Benchmark for YMg2 (P63/mmc)

Formation energy. Calculations give -0.091 eV/atom with PBE, -0.077 eV/atom with LDA and -0.09 eV/atom with MACE-MPA-0 (machine-learned potential). In the lab it is -36.01 kJ/mol, or -0.1244 eV/atom (formation enthalpy, calorimetry) and -42.61 kJ/mol, or -0.1472 eV/atom (formation enthalpy, calorimetry).